Relaxed structures from a DFT study of Nb on Si's site in Si2CN4 (Aea2)

They can include metastable forms and reference structures, such as a clean host or a free molecule. Learned potentials proposed many of the starting structures, and made any amorphous part.

A periodic cell (C12N48NbSi23, charge +1), relaxed in HSE06 with forces of up to 0.15 eV/Å left:
84
Lattice="10.9346 0 0 5.4673 -6.963 -7.2743 5.4673 6.963 -7.2743" pbc="T T T"
C 16.393 0.02 -14.342
C 10.845 -0.225 -14.235
N 13.847 -1.166 -11.887
N 19.303 -1.178 -11.913
C 13.679 0.02 -11.867
C 19.146 0.011 -11.923
N 18.987 1.198 -11.884
N 13.504 1.206 -11.795
Si 7.762 -4.18 -9.781
Si 15.876 -2.794 -9.766
Si 13.169 -4.163 -9.705
Si 10.441 -2.785 -9.72
Si 11.467 2.841 -9.708
Si 16.962 2.778 -9.73
Si 8.711 4.126 -9.666
Si 14.243 4.155 -9.684
C 10.925 0.031 -9.471
C 16.427 -0.033 -9.482
N 16.617 1.141 -9.531
N 11.129 1.211 -9.45
N 16.234 -1.213 -9.37
N 10.713 -1.148 -9.437
N 17.136 -3.795 -9.11
N 11.675 -3.726 -8.957
N 8.935 -3.215 -8.973
N 12.98 3.225 -8.97
N 15.733 3.688 -8.952
N 10.248 3.801 -8.957
N 14.443 -3.27 -8.917
N 7.521 3.121 -8.941
Nb 5.876 -4.21 -7.287
Si 11.482 -4.133 -7.292
Si 8.779 -2.831 -7.304
Si 14.112 -2.736 -7.302
N 13.575 -1.155 -7.255
Si 7.719 2.743 -7.274
Si 13.143 2.853 -7.298
Si 15.924 3.969 -7.281
Si 10.406 4.167 -7.285
C 13.564 0.042 -7.162
N 11.092 -5.756 -7.067
C 8.236 -0.055 -7.062
N 8.25 -1.257 -7.033
N 8.214 1.142 -7.041
N 13.538 1.23 -7.035
N 5.519 5.562 -6.989
N 10.751 5.798 -7.02
N 5.278 -5.98 -6.888
N 7.586 -3.838 -6.504
N 12.987 -3.772 -6.528
N 10.276 -3.156 -6.537
N 15.617 -2.952 -6.452
N 6.184 2.997 -6.521
N 11.637 3.209 -6.546
N 8.889 3.785 -6.545
N 14.391 3.778 -6.549
Si 13.146 -4.139 -4.856
Si 10.428 -2.79 -4.859
Si 11.497 2.832 -4.877
Si 8.746 4.167 -4.88
Si 14.244 4.167 -4.884
Si 7.701 -4.13 -4.793
Si 4.904 -2.73 -4.753
Si 6.037 2.807 -4.819
N 10.802 -1.162 -4.626
C 10.958 0.027 -4.63
N 11.112 1.216 -4.579
N 5.279 -1.143 -4.39
C 5.464 0.041 -4.44
N 5.643 1.22 -4.415
N 13.043 3.161 -4.161
N 10.274 3.824 -4.152
N 6.148 -3.759 -4.126
N 11.632 -3.775 -4.114
N 3.4 -3.169 -4.066
N 8.911 -3.134 -4.095
N 7.556 3.196 -4.098
N 4.827 3.829 -4.127
C 2.7 -0.03 -2.162
C 8.262 -0.005 -2.167
N 7.994 1.161 -2.193
N 2.826 -1.217 -2.12
N 8.54 -1.169 -2.084
N 2.552 1.164 -2.134

A periodic cell (C12N48NbSi23, net moment 1 μB), relaxed in HSE06 with forces of up to 0.22 eV/Å left:
84
Lattice="10.9346 0 0 5.4673 -6.963 -7.2743 5.4673 6.963 -7.2743" pbc="T T T"
C 21.631 -0.247 -14.279
C 16.41 0.035 -14.345
N 19.33 -1.168 -11.94
C 13.682 0.036 -11.852
C 19.157 0.019 -11.932
N 18.982 1.203 -11.874
N 13.887 -1.146 -11.837
N 13.472 1.217 -11.815
Si 7.767 -4.196 -9.778
Si 13.172 -4.151 -9.7
Si 15.931 -2.881 -9.718
Si 10.436 -2.788 -9.718
Si 16.951 2.733 -9.723
Si 11.461 2.854 -9.717
Si 14.247 4.153 -9.684
Si 8.687 4.117 -9.649
N 10.726 -1.144 -9.466
C 16.463 -0.093 -9.471
C 10.934 0.035 -9.49
N 16.608 1.092 -9.533
N 11.139 1.216 -9.464
N 16.323 -1.28 -9.357
N 17.149 -3.932 -9.12
N 11.672 -3.727 -8.953
N 8.932 -3.2 -8.975
N 12.967 3.245 -8.966
N 15.726 3.655 -8.95
N 14.435 -3.258 -8.919
N 7.511 3.09 -8.93
N 10.234 3.797 -8.947
Si 11.488 -4.11 -7.281
Si 8.764 -2.822 -7.3
Si 14.134 -2.712 -7.296
N 13.524 -1.141 -7.315
Si 7.717 2.762 -7.253
Si 13.141 2.867 -7.295
Si 15.935 3.991 -7.285
Si 10.401 4.178 -7.278
Nb 5.813 -4.292 -7.225
C 13.533 0.053 -7.191
N 8.33 -1.208 -7.068
N 10.772 5.811 -7.052
N 15.877 -6.04 -6.977
N 11.113 -5.741 -7.043
C 8.283 -0.012 -7.047
N 8.243 1.185 -6.975
N 13.526 1.242 -7.039
N 5.551 5.56 -7.01
N 14.396 3.787 -6.557
N 7.604 -3.798 -6.511
N 12.993 -3.75 -6.521
N 10.281 -3.135 -6.539
N 6.177 2.997 -6.519
N 11.634 3.221 -6.539
N 8.882 3.823 -6.533
N 15.603 -2.869 -6.429
Si 13.143 -4.131 -4.853
Si 10.426 -2.798 -4.855
Si 11.503 2.838 -4.867
Si 8.757 4.185 -4.856
Si 14.249 4.167 -4.891
Si 7.693 -4.107 -4.836
Si 4.88 -2.707 -4.75
Si 6.042 2.81 -4.824
N 10.83 -1.176 -4.594
C 10.979 0.014 -4.633
N 11.132 1.203 -4.622
C 5.454 0.042 -4.402
N 5.682 1.211 -4.446
N 5.224 -1.13 -4.284
N 13.051 3.173 -4.165
N 11.621 -3.799 -4.108
N 6.141 -3.738 -4.131
N 8.907 -3.132 -4.091
N 7.551 3.214 -4.093
N 4.826 3.817 -4.124
N 10.274 3.806 -4.129
N 3.386 -3.17 -4.044
N 2.742 1.151 -2.259
C 2.758 -0.047 -2.192
C 8.27 -0.001 -2.175
N 7.977 1.158 -2.221
N 2.774 -1.241 -2.071
N 8.566 -1.163 -2.086

A periodic cell (C12N48NbSi23, charge -1, net moment 2 μB), relaxed in HSE06 with forces of up to 0.14 eV/Å left:
84
Lattice="10.9346 0 0 5.4673 -6.963 -7.2743 5.4673 6.963 -7.2743" pbc="T T T"
C 16.418 0.036 -14.328
N 19.356 -1.17 -11.925
N 13.884 -1.139 -11.876
C 19.17 0.016 -11.92
N 18.977 1.197 -11.859
C 13.663 0.041 -11.843
N 13.436 1.215 -11.751
Si 7.754 -4.139 -9.756
Si 13.182 -4.162 -9.703
Si 15.925 -2.859 -9.717
Si 10.458 -2.791 -9.716
Si 16.977 2.765 -9.712
Si 11.475 2.862 -9.717
Si 8.72 4.147 -9.655
Si 14.255 4.135 -9.684
N 10.8 -1.148 -9.502
C 10.95 0.041 -9.506
C 16.424 -0.048 -9.468
N 16.671 1.124 -9.496
N 11.093 1.231 -9.463
N 16.17 -1.214 -9.388
N 17.175 -3.81 -9.124
N 8.96 -3.182 -8.972
N 12.989 3.213 -8.958
N 11.685 -3.738 -8.948
N 14.441 -3.29 -8.912
N 7.538 3.13 -8.929
N 15.745 3.679 -8.944
N 10.259 3.814 -8.941
Si 11.493 -4.104 -7.273
Si 8.749 -2.868 -7.282
Si 14.155 -2.727 -7.288
N 13.498 -1.161 -7.341
Si 7.74 2.758 -7.262
Si 13.155 2.842 -7.285
Si 15.957 4.012 -7.271
Si 10.424 4.178 -7.272
N 15.571 -6.155 -7.168
Nb 5.714 -4.425 -7.246
C 13.522 0.028 -7.19
N 8.338 -1.225 -7.061
C 8.288 -0.031 -7.058
C 16.02 6.667 -7.056
N 11.096 -5.737 -7.037
N 8.254 1.172 -7.006
N 13.526 1.216 -7.012
N 10.805 5.809 -7.023
N 5.574 5.559 -6.916
N 14.41 3.765 -6.552
N 7.62 -3.853 -6.524
N 12.996 -3.755 -6.512
N 10.297 -3.122 -6.53
N 6.203 3 -6.524
N 11.65 3.216 -6.532
N 8.905 3.813 -6.533
N 15.615 -2.848 -6.438
Si 7.678 -4.104 -4.867
Si 11.516 2.846 -4.854
Si 8.77 4.194 -4.861
Si 14.269 4.159 -4.889
Si 13.158 -4.128 -4.844
Si 10.428 -2.797 -4.847
Si 4.9 -2.704 -4.78
Si 6.064 2.812 -4.829
N 10.817 -1.167 -4.569
C 10.975 0.022 -4.612
N 11.133 1.211 -4.606
N 5.712 1.208 -4.472
C 5.466 0.042 -4.4
N 5.217 -1.122 -4.253
N 13.067 3.174 -4.167
N 11.638 -3.784 -4.1
N 6.152 -3.714 -4.115
N 8.916 -3.155 -4.088
N 7.569 3.22 -4.094
N 4.842 3.804 -4.121
N 10.287 3.826 -4.138
N 3.407 -3.171 -4.044
N 7.95 1.134 -2.279
C 2.758 -0.011 -2.184
C 8.248 -0.022 -2.195
N 2.695 1.185 -2.229
N 2.814 -1.208 -2.085
N 8.534 -1.184 -2.081

A periodic cell (C12N48NbSi23, charge -2, net moment 1 μB), relaxed in HSE06 with forces of up to 0.20 eV/Å left:
84
Lattice="10.9346 0 0 5.4673 -6.963 -7.2743 5.4673 6.963 -7.2743" pbc="T T T"
C 10.959 0.07 -14.353
C 16.419 0.025 -14.321
N 13.992 -1.148 -11.877
C 19.171 0.049 -11.892
N 19.002 1.235 -11.891
N 19.322 -1.139 -11.818
C 13.669 0.007 -11.807
N 13.382 1.159 -11.648
Si 7.748 -4.18 -9.767
Si 13.157 -4.14 -9.704
Si 15.947 -2.891 -9.722
Si 10.414 -2.786 -9.678
Si 16.93 2.803 -9.673
Si 11.498 2.855 -9.668
Si 14.246 4.155 -9.691
Si 8.72 4.13 -9.634
C 16.418 -0.045 -9.476
N 16.53 1.153 -9.467
N 16.3 -1.241 -9.44
N 10.733 -1.14 -9.425
C 10.928 0.043 -9.429
N 11.112 1.227 -9.374
N 17.146 -3.927 -9.141
N 11.669 -3.709 -8.93
N 14.445 -3.284 -8.905
N 8.918 -3.213 -8.943
N 7.532 3.097 -8.927
N 13.016 3.212 -8.927
N 10.263 3.806 -8.922
N 15.761 3.82 -8.93
N 15.394 -6.285 -7.603
Nb 5.578 -4.77 -7.366
Si 11.473 -4.098 -7.263
Si 14.21 -2.769 -7.25
Si 13.221 2.895 -7.254
Si 10.425 4.158 -7.254
Si 8.66 -2.948 -7.242
N 13.759 -1.126 -7.222
Si 7.685 2.749 -7.244
Si 16.011 4.309 -7.245
N 11.142 -5.754 -7.054
C 13.69 0.068 -7.113
N 8.259 -1.283 -7.014
C 8.173 -0.087 -7.024
N 8.092 1.117 -6.989
N 13.615 1.259 -6.976
N 10.764 5.803 -6.995
N 5.762 5.767 -6.847
N 7.565 -3.984 -6.514
N 12.958 -3.697 -6.493
N 10.245 -3.163 -6.522
N 6.168 3.107 -6.527
N 11.678 3.218 -6.528
N 8.915 3.745 -6.523
N 14.427 3.895 -6.544
N 15.643 -3.1 -6.417
Si 7.642 -4.18 -4.86
Si 11.527 2.826 -4.859
Si 8.767 4.172 -4.864
Si 14.26 4.21 -4.873
Si 13.149 -4.093 -4.829
Si 4.927 -2.771 -4.79
Si 10.391 -2.831 -4.842
Si 6.024 2.855 -4.845
N 11.188 1.174 -4.654
N 10.746 -1.184 -4.593
C 10.966 -0.005 -4.641
C 5.457 0.047 -4.52
N 5.655 1.229 -4.543
N 5.251 -1.132 -4.44
N 13.063 3.194 -4.168
N 11.627 -3.78 -4.078
N 6.16 -3.732 -4.055
N 8.899 -3.22 -4.083
N 7.532 3.253 -4.09
N 4.816 3.829 -4.085
N 10.275 3.768 -4.133
N 3.409 -3.149 -4.031
N 2.77 1.154 -2.363
C 8.162 -0.003 -2.264
N 7.871 1.157 -2.346
N 8.373 -1.182 -2.217
C 2.794 -0.034 -2.216
N 2.833 -1.224 -2.045

A periodic cell (C12N48NbSi23, charge -3, net moment 2 μB), relaxed in HSE06 with forces of up to 0.14 eV/Å left:
84
Lattice="10.9346 0 0 5.4673 -6.963 -7.2743 5.4673 6.963 -7.2743" pbc="T T T"
C 16.345 0.027 -14.342
N 13.831 -1.18 -12.019
N 19.398 -1.139 -11.967
C 19.214 0.048 -11.956
C 13.625 -0.004 -11.884
N 19.045 1.233 -11.909
N 13.394 1.164 -11.712
Si 7.786 -4.201 -9.841
Si 13.246 -4.138 -9.668
Si 10.45 -2.825 -9.717
Si 16.067 -2.753 -9.685
Si 16.97 2.587 -9.693
Si 11.454 2.848 -9.723
Si 14.263 4.099 -9.701
Si 8.679 4.148 -9.633
N 10.737 -1.163 -9.501
C 10.926 0.02 -9.492
N 16.777 0.998 -9.363
N 11.122 1.205 -9.449
N 17.166 -4.021 -9.27
N 16.573 -1.292 -9.181
N 8.982 -3.296 -9.001
N 12.96 3.235 -8.967
N 15.72 3.579 -8.967
N 10.234 3.788 -8.951
N 11.718 -3.728 -8.948
N 14.514 -3.249 -8.884
C 17.136 -0.155 -8.864
N 7.491 3.183 -8.943
C 7.437 -0.187 -7.766
N 7.867 -1.364 -7.426
N 13.426 -1.12 -7.385
Nb 5.686 -4.247 -7.323
Si 11.445 -4.081 -7.274
Si 8.603 -2.812 -7.347
Si 14.138 -2.668 -7.282
N 7.925 0.938 -7.291
Si 7.672 2.557 -7.337
Si 13.149 2.88 -7.295
Si 15.972 3.973 -7.318
Si 10.362 4.131 -7.276
C 13.491 0.067 -7.222
N 11.109 -5.755 -7.066
N 5.6 5.526 -7.055
N 13.526 1.25 -7.023
N 10.65 5.807 -7.035
C 16.174 6.687 -7.021
N 15.879 -6.087 -6.944
N 10.225 -3.096 -6.565
N 14.414 3.803 -6.586
N 7.614 -3.949 -6.532
N 12.961 -3.709 -6.514
N 6.185 2.988 -6.506
N 11.649 3.249 -6.543
N 8.891 3.62 -6.532
N 15.567 -2.727 -6.39
Si 7.651 -4.154 -4.88
Si 10.395 -2.827 -4.867
Si 11.504 2.864 -4.859
Si 8.78 4.137 -4.887
Si 14.29 4.182 -4.922
Si 13.127 -4.101 -4.843
Si 6.083 2.805 -4.826
Si 4.874 -2.673 -4.743
C 10.956 0.01 -4.657
N 11.124 1.2 -4.691
N 10.805 -1.183 -4.57
N 5.738 1.202 -4.421
C 5.492 0.04 -4.323
N 13.079 3.198 -4.231
N 11.588 -3.859 -4.114
N 6.116 -3.74 -4.125
N 8.88 -3.181 -4.105
N 5.244 -1.122 -4.136
N 7.586 3.203 -4.064
N 4.857 3.809 -4.137
N 10.306 3.874 -4.135
N 3.361 -3.123 -4.035
N 2.85 1.138 -2.524
C 2.844 -0.031 -2.272
C 8.314 -0.018 -2.177
N 8.054 1.155 -2.191
N 8.57 -1.192 -2.122
N 2.853 -1.2 -1.992

A periodic cell (C12N48NbSi23, charge -3), relaxed in HSE06 with forces of up to 0.13 eV/Å left:
84
Lattice="10.9346 0 0 5.4673 -6.963 -7.2743 5.4673 6.963 -7.2743" pbc="T T T"
C 21.642 -0.127 -14.355
C 16.36 0.011 -14.341
N 13.853 -1.185 -11.954
N 19.376 -1.151 -11.944
C 13.61 -0.01 -11.906
C 19.205 0.037 -11.943
N 19.049 1.223 -11.907
N 13.35 1.16 -11.817
Si 7.828 -4.267 -9.862
Si 13.217 -4.16 -9.673
Si 10.438 -2.836 -9.717
Si 16.947 2.537 -9.668
Si 11.442 2.835 -9.711
Si 14.245 4.081 -9.705
Si 16.096 -2.817 -9.608
Si 8.662 4.128 -9.622
N 10.743 -1.181 -9.492
C 10.926 0.003 -9.493
N 11.122 1.188 -9.462
N 17.182 -4.178 -9.318
N 16.759 0.933 -9.347
N 16.753 -1.389 -9.126
N 8.966 -3.303 -9.001
N 12.946 3.222 -8.958
N 15.703 3.567 -8.969
N 11.693 -3.753 -8.944
N 14.476 -3.26 -8.89
N 7.469 3.174 -8.939
N 10.217 3.765 -8.938
C 17.211 -0.193 -8.835
C 7.498 -0.133 -7.742
Nb 5.749 -4.039 -7.408
Si 8.644 -2.754 -7.354
N 8.053 -1.252 -7.398
N 13.423 -1.125 -7.38
Si 11.438 -4.102 -7.269
Si 14.102 -2.682 -7.289
Si 7.65 2.622 -7.309
Si 13.142 2.877 -7.284
Si 10.363 4.12 -7.263
Si 15.946 4.059 -7.334
C 13.487 0.063 -7.221
N 7.884 1.009 -7.23
N 11.105 -5.768 -7.055
N 5.494 5.64 -7.129
N 16.011 -5.915 -6.989
N 13.523 1.246 -7.028
N 10.684 5.79 -7.043
N 10.221 -3.121 -6.557
N 14.397 3.821 -6.587
N 7.573 -3.818 -6.528
N 12.946 -3.721 -6.502
N 6.174 3.103 -6.505
N 11.638 3.227 -6.526
N 8.888 3.657 -6.512
N 15.531 -2.735 -6.382
Si 7.618 -4.15 -4.889
Si 10.386 -2.855 -4.855
Si 8.789 4.133 -4.852
Si 14.277 4.178 -4.92
Si 13.107 -4.121 -4.831
Si 6.068 2.827 -4.843
Si 11.498 2.841 -4.836
Si 4.847 -2.682 -4.726
N 11.131 1.17 -4.684
N 10.805 -1.214 -4.561
C 10.958 -0.02 -4.648
N 5.721 1.205 -4.509
C 5.472 0.046 -4.386
N 5.218 -1.114 -4.184
N 13.089 3.167 -4.235
N 11.566 -3.902 -4.1
N 6.101 -3.729 -4.108
N 8.863 -3.209 -4.106
N 7.57 3.196 -4.064
N 4.841 3.808 -4.131
N 10.306 3.845 -4.089
N 3.338 -3.132 -4.025
N 2.988 1.11 -2.557
C 2.915 -0.054 -2.285
C 8.286 -0.037 -2.192
N 8.027 1.136 -2.203
N 8.536 -1.211 -2.142
N 2.864 -1.214 -1.98

A periodic cell (C12N48NbSi23, charge -3), relaxed in HSE06 with forces of up to 0.19 eV/Å left:
84
Lattice="10.9346 0 0 5.4673 -6.963 -7.2743 5.4673 6.963 -7.2743" pbc="T T T"
C 16.349 0.024 -14.345
N 13.836 -1.188 -11.961
N 19.403 -1.146 -11.964
C 19.217 0.041 -11.958
C 13.609 -0.01 -11.886
N 19.043 1.225 -11.916
N 13.362 1.158 -11.764
Si 7.798 -4.228 -9.854
Si 13.243 -4.15 -9.664
Si 10.447 -2.832 -9.717
Si 16.074 -2.773 -9.672
Si 16.958 2.567 -9.688
Si 11.443 2.843 -9.719
Si 14.255 4.09 -9.704
Si 8.666 4.136 -9.629
N 10.744 -1.172 -9.499
C 10.922 0.012 -9.498
N 11.111 1.198 -9.463
N 16.768 0.965 -9.376
N 17.163 -4.083 -9.307
N 16.628 -1.332 -9.142
N 8.976 -3.306 -9.005
N 12.948 3.232 -8.965
N 15.71 3.568 -8.969
N 11.714 -3.737 -8.946
N 14.51 -3.252 -8.88
C 17.159 -0.169 -8.851
N 7.478 3.174 -8.944
N 10.222 3.778 -8.945
C 7.461 -0.164 -7.759
Nb 5.709 -4.129 -7.364
Si 8.617 -2.793 -7.353
N 7.941 -1.32 -7.424
N 13.421 -1.123 -7.386
Si 11.445 -4.088 -7.272
Si 14.127 -2.668 -7.278
N 7.912 0.967 -7.268
Si 7.66 2.583 -7.327
Si 13.143 2.882 -7.293
Si 15.963 4.003 -7.324
Si 10.358 4.131 -7.272
C 13.481 0.065 -7.231
N 11.1 -5.755 -7.064
N 5.584 5.556 -7.086
N 16.037 -6.014 -6.961
N 13.508 1.248 -7.041
N 10.668 5.803 -7.044
C 5.303 6.741 -7.046
N 10.222 -3.109 -6.565
N 14.405 3.812 -6.59
N 7.593 -3.89 -6.524
N 12.956 -3.711 -6.508
N 6.176 3.019 -6.504
N 11.642 3.246 -6.537
N 8.881 3.642 -6.53
N 15.556 -2.692 -6.379
Si 7.629 -4.154 -4.881
Si 10.387 -2.839 -4.864
Si 11.5 2.856 -4.851
Si 8.779 4.135 -4.878
Si 14.29 4.176 -4.924
Si 13.117 -4.112 -4.84
Si 6.079 2.81 -4.828
Si 4.858 -2.668 -4.726
C 10.955 -0.001 -4.656
N 11.129 1.188 -4.69
N 10.797 -1.194 -4.569
N 5.733 1.203 -4.431
C 5.481 0.044 -4.32
N 13.089 3.179 -4.241
N 11.576 -3.877 -4.112
N 6.106 -3.729 -4.116
N 8.871 -3.196 -4.105
N 5.224 -1.115 -4.123
N 7.584 3.195 -4.06
N 4.854 3.807 -4.133
N 10.301 3.866 -4.128
N 3.348 -3.132 -4.031
N 2.884 1.126 -2.517
C 2.853 -0.044 -2.271
C 8.314 -0.027 -2.175
N 8.064 1.148 -2.185
N 8.558 -1.203 -2.125
N 2.841 -1.213 -1.994

A periodic cell (C12N48NbSi23, charge +1), relaxed in DD-RSH-CAM with forces of up to 0.19 eV/Å left:
84
Lattice="10.9346 0 0 5.4673 -6.963 -7.2743 5.4673 6.963 -7.2743" pbc="T T T"
C 16.394 0.012 -14.355
C 10.859 -0.233 -14.257
N 19.367 -1.168 -11.951
N 13.862 -1.16 -11.898
C 13.675 0.016 -11.901
C 19.159 0.006 -11.944
N 13.483 1.194 -11.864
N 18.955 1.179 -11.901
Si 7.752 -4.158 -9.769
Si 15.867 -2.777 -9.755
Si 13.17 -4.16 -9.687
Si 10.447 -2.8 -9.706
Si 11.457 2.832 -9.698
Si 16.955 2.794 -9.709
Si 8.71 4.142 -9.66
Si 14.225 4.152 -9.675
N 10.739 -1.157 -9.477
C 10.942 0.017 -9.5
C 16.426 -0.01 -9.502
N 16.663 1.149 -9.516
N 11.146 1.19 -9.481
N 16.191 -1.179 -9.435
N 17.138 -3.754 -9.09
N 8.942 -3.218 -8.953
N 11.676 -3.739 -8.935
N 14.44 -3.262 -8.903
N 7.496 3.188 -8.914
N 12.958 3.238 -8.949
N 15.705 3.674 -8.932
N 10.227 3.769 -8.937
Nb 5.913 -4.209 -7.279
Si 11.487 -4.147 -7.272
Si 8.805 -2.815 -7.287
Si 14.124 -2.753 -7.277
Si 7.7 2.767 -7.262
Si 13.116 2.843 -7.285
Si 15.896 3.954 -7.268
Si 10.393 4.164 -7.274
N 13.68 -1.154 -7.175
N 11.125 -5.776 -7.065
N 8.374 -1.217 -7.054
C 8.255 -0.029 -7.083
C 13.567 0.031 -7.138
N 8.131 1.151 -7.069
N 13.445 1.209 -7.067
N 10.724 5.802 -7.055
N 5.413 5.56 -7.01
N 5.399 -5.99 -6.918
N 7.592 -3.778 -6.48
N 12.984 -3.769 -6.505
N 10.279 -3.186 -6.51
N 6.181 3.041 -6.497
N 11.629 3.231 -6.522
N 14.382 3.729 -6.528
N 8.885 3.777 -6.523
N 15.61 -3.032 -6.427
Si 11.483 2.834 -4.862
Si 8.732 4.163 -4.863
Si 14.238 4.157 -4.876
Si 7.704 -4.13 -4.788
Si 13.14 -4.148 -4.836
Si 10.427 -2.79 -4.841
Si 6.032 2.798 -4.808
Si 4.9 -2.743 -4.746
N 10.767 -1.152 -4.634
C 10.956 0.025 -4.644
N 11.145 1.202 -4.608
N 5.248 -1.142 -4.457
C 5.473 0.027 -4.489
N 5.696 1.191 -4.467
N 11.639 -3.752 -4.086
N 6.16 -3.743 -4.105
N 8.922 -3.172 -4.07
N 7.532 3.214 -4.073
N 13.018 3.197 -4.14
N 4.802 3.779 -4.1
N 10.246 3.794 -4.125
N 3.41 -3.2 -4.045
N 2.889 -1.179 -2.162
C 2.713 -0.006 -2.189
C 8.261 -0.001 -2.189
N 2.523 1.177 -2.16
N 8.026 1.167 -2.2
N 8.507 -1.166 -2.132

A periodic cell (C12N48NbSi23, net moment 1 μB), relaxed in DD-RSH-CAM with forces of up to 0.19 eV/Å left:
84
Lattice="10.9346 0 0 5.4673 -6.963 -7.2743 5.4673 6.963 -7.2743" pbc="T T T"
C 16.404 0.021 -14.362
N 19.379 -1.164 -11.959
N 13.896 -1.139 -11.882
C 13.674 0.032 -11.897
C 19.163 0.008 -11.949
N 13.446 1.202 -11.871
N 18.944 1.178 -11.898
Si 7.75 -4.16 -9.76
Si 13.18 -4.146 -9.686
Si 10.445 -2.803 -9.71
Si 15.908 -2.836 -9.72
Si 11.462 2.839 -9.706
Si 16.952 2.773 -9.703
Si 14.234 4.151 -9.672
Si 8.703 4.132 -9.647
N 10.753 -1.156 -9.507
C 10.951 0.019 -9.519
C 16.442 -0.041 -9.496
N 16.644 1.129 -9.516
N 11.149 1.194 -9.491
N 16.24 -1.213 -9.429
N 17.155 -3.823 -9.102
N 8.948 -3.211 -8.956
N 11.682 -3.73 -8.937
N 14.432 -3.242 -8.907
N 7.497 3.163 -8.907
N 12.958 3.248 -8.949
N 15.71 3.664 -8.93
N 10.228 3.765 -8.93
Si 11.497 -4.131 -7.271
Si 8.793 -2.816 -7.285
Si 14.144 -2.737 -7.272
Si 13.119 2.853 -7.286
Si 15.913 3.967 -7.263
Si 10.398 4.17 -7.27
Nb 5.854 -4.288 -7.23
N 13.613 -1.148 -7.225
C 13.532 0.037 -7.161
Si 7.706 2.772 -7.248
N 11.135 -5.767 -7.066
N 8.439 -1.186 -7.091
C 8.302 -0.006 -7.083
N 13.431 1.217 -7.067
N 10.736 5.811 -7.069
N 15.955 -6.053 -7.043
N 8.175 1.177 -7.032
N 5.48 5.536 -6.978
C 16.169 6.699 -7.024
N 12.987 -3.753 -6.502
N 7.609 -3.74 -6.483
N 10.291 -3.173 -6.513
N 6.181 3.015 -6.497
N 11.633 3.242 -6.513
N 14.389 3.727 -6.529
N 8.889 3.795 -6.516
N 15.598 -2.95 -6.406
Si 11.495 2.838 -4.851
Si 8.75 4.182 -4.85
Si 14.248 4.155 -4.878
Si 7.703 -4.105 -4.824
Si 13.145 -4.142 -4.839
Si 10.43 -2.799 -4.841
Si 6.045 2.796 -4.808
Si 4.886 -2.731 -4.744
N 10.77 -1.157 -4.62
C 10.965 0.019 -4.646
N 11.161 1.195 -4.629
N 5.721 1.187 -4.458
N 5.211 -1.132 -4.36
C 5.467 0.028 -4.441
N 11.644 -3.761 -4.081
N 6.159 -3.729 -4.109
N 8.927 -3.169 -4.066
N 7.543 3.228 -4.075
N 13.031 3.201 -4.141
N 4.811 3.773 -4.105
N 10.256 3.79 -4.114
N 3.405 -3.206 -4.027
C 2.744 -0.019 -2.195
C 8.271 0.005 -2.196
N 2.614 1.168 -2.214
N 8.021 1.169 -2.224
N 2.864 -1.202 -2.121
N 8.522 -1.161 -2.13

A periodic cell (C12N48NbSi23, charge -1, net moment 2 μB), relaxed in DD-RSH-CAM with forces of up to 0.18 eV/Å left:
84
Lattice="10.9346 0 0 5.4673 -6.963 -7.2743 5.4673 6.963 -7.2743" pbc="T T T"
C 16.405 0.029 -14.356
N 19.39 -1.161 -11.966
N 13.887 -1.133 -11.897
C 13.659 0.039 -11.878
C 19.174 0.012 -11.95
N 18.949 1.18 -11.887
N 13.427 1.206 -11.811
Si 7.738 -4.125 -9.747
Si 13.19 -4.147 -9.684
Si 10.457 -2.802 -9.711
Si 15.917 -2.827 -9.717
Si 16.967 2.786 -9.702
Si 11.47 2.853 -9.707
Si 14.244 4.143 -9.669
Si 8.715 4.149 -9.648
N 16.139 -1.171 -9.464
N 10.773 -1.149 -9.523
C 10.956 0.028 -9.524
C 16.41 -0.017 -9.51
N 16.676 1.143 -9.513
N 11.137 1.207 -9.486
N 17.179 -3.744 -9.121
N 8.972 -3.211 -8.957
N 11.691 -3.73 -8.936
N 14.442 -3.259 -8.904
N 7.513 3.172 -8.906
N 12.967 3.242 -8.942
N 15.724 3.672 -8.925
N 10.237 3.777 -8.925
Si 11.505 -4.118 -7.267
Si 8.777 -2.861 -7.275
Si 14.161 -2.736 -7.267
N 13.552 -1.156 -7.273
Si 7.724 2.755 -7.253
Si 13.128 2.848 -7.279
Si 15.941 3.971 -7.252
Si 10.405 4.173 -7.267
Nb 5.767 -4.399 -7.241
C 13.508 0.027 -7.179
N 15.709 -6.172 -7.12
N 11.132 -5.759 -7.07
N 8.438 -1.205 -7.1
C 8.318 -0.026 -7.1
N 8.218 1.164 -7.059
N 13.441 1.21 -7.058
N 10.743 5.816 -7.054
C 16.071 6.632 -7.028
N 5.548 5.504 -6.894
N 7.636 -3.795 -6.492
N 12.996 -3.755 -6.495
N 10.306 -3.157 -6.513
N 6.193 2.973 -6.502
N 11.641 3.245 -6.508
N 14.403 3.724 -6.531
N 8.897 3.79 -6.515
N 15.6 -2.884 -6.408
Si 7.691 -4.098 -4.853
Si 8.755 4.195 -4.852
Si 14.264 4.154 -4.881
Si 13.159 -4.134 -4.833
Si 10.43 -2.795 -4.84
Si 4.907 -2.718 -4.767
Si 6.059 2.789 -4.808
Si 11.504 2.85 -4.84
N 10.773 -1.151 -4.61
C 10.964 0.027 -4.64
N 11.155 1.204 -4.63
C 5.473 0.029 -4.403
N 5.731 1.188 -4.438
N 5.215 -1.127 -4.297
N 13.05 3.197 -4.151
N 11.652 -3.752 -4.082
N 6.169 -3.71 -4.097
N 8.932 -3.173 -4.062
N 7.555 3.23 -4.075
N 4.828 3.776 -4.109
N 10.264 3.813 -4.124
N 3.421 -3.197 -4.027
N 8.007 1.156 -2.251
C 2.732 -0.003 -2.199
C 8.27 -0.004 -2.201
N 2.589 1.18 -2.222
N 2.864 -1.188 -2.128
N 8.527 -1.168 -2.122
